MgZn2O3 (P3m1) was studied in PBEsol, where its enthalpy of formation equals -1.85 eV per atom. Within PBE, monoclinic CdMgAs2O7 (C2) (remark: doubtful: it includes the strain energy of another functional's geometry) is found to have an enthalpy of formation of -1.46 eV per atom. Within MACE-MPA-0 (machine-learned potential), orthorhombic Al8Cu2PtCo (C222) is found to have an enthalpy of formation of -0.39 eV per atom. rhombohedral AlBP2 (R3m) was studied in PET-MAD-S 1.6 (machine-learned potential), where its enthalpy of formation equals -0.34 eV per atom. rhombohedral Cu3AgPt (R3m) was studied in PW91 (remark: doubtful: it includes the strain energy of another functional's geometry), where its enthalpy of formation equals 0.00 eV per atom. rhombohedral SnPbPSb (R3m) was studied in LDA, where its enthalpy of formation equals 0.25 eV per atom. Within LAK, tetragonal CdLa2Ba2O6 (I4/mmm) (remark: doubtful: it includes the strain energy of another functional's geometry) is found to have an enthalpy of formation of -2.69 eV per atom. Within PBEsol, orthorhombic Ni5CoFeMn (Pmmm) is found to have an enthalpy of formation of -0.06 eV per atom. tetragonal WZrO5 (I4mm) was studied in r2SCAN (remark: doubtful: it includes the strain energy of another functional's geometry), where its enthalpy of formation equals -2.71 eV per atom. Within PBEsol, trigonal PdPtNa4C4 (P-3m1) is found to have an enthalpy of formation of 0.05 eV per atom. Within PBE, rhombohedral Hf2CP (R-3m) is found to have an enthalpy of formation of -1.11 eV per atom. Within SevenNet-l3i5 (machine-learned potential), tetragonal yttrium orthotantalate (I-4m2) is found to have an enthalpy of formation of -3.19 eV per atom. Experimentally, YTaO4 (M' monoclinic, P2/c) has a formation enthalpy of -2067 kJ/mol (powder, 298 K, oxide melt solution calorimetry with literature oxide enthalpies). PbTi2HfO6 (R32) was studied in SevenNet-l3i5 (machine-learned potential), where its enthalpy of formation equals -2.50 eV per atom. SnPbO2 (Cm) was studied in LDA (remark: doubtful: it includes the strain energy of another functional's geometry), where its enthalpy of formation equals -1.31 eV per atom. monoclinic Ti2V2Si3Ni (Pm) was studied in PET-OMat-S (machine-learned potential), where its enthalpy of formation equals -0.52 eV per atom. gallium(III) antimonide was studied in PBEsol, where its enthalpy of formation equals -0.12 eV per atom. Measurements on it find a formation enthalpy of -41.9 kJ/mol, or -0.217 eV per atom. Within PET-OMAD-S (machine-learned potential), hexagonal Mg4AuAs3 (P-6m2) is found to have an enthalpy of formation of -0.25 eV per atom. Within LDA, orthorhombic ordered Ga0.5Al0.5P0.5Sb0.5 (Pmm2) is found to have an enthalpy of formation of -0.25 eV per atom. trigonal ordered HgGaSe1.5Te0.5 (P3m1) was studied in LDA (remark: doubtful: it includes the strain energy of another functional's geometry), where its enthalpy of formation equals -0.22 eV per atom. rhombohedral ordered In0.5Ga0.5S (R3m) was studied in r²SCAN+D3(BJ)-ATM, where its enthalpy of formation equals -0.76 eV per atom. YAuOS (P3m1) was studied in PBEsol, where its enthalpy of formation equals -1.35 eV per atom. Within r2SCAN, tetragonal Hf2AgSb3 (P-4m2) is found to have an enthalpy of formation of -0.38 eV per atom. Within PBE, orthorhombic AlAu (Pnma) (remark: doubtful: it includes the strain energy of another functional's geometry) is found to have an enthalpy of formation of -0.37 eV per atom. As measured, AlAu (phase not stated) has a formation enthalpy of -77.4 kJ/mol, or -0.401 eV/atom (assumed ordered). Within PBE, orthorhombic FeY2TbGe2 (Pnma) is found to have an enthalpy of formation of -0.64 eV per atom.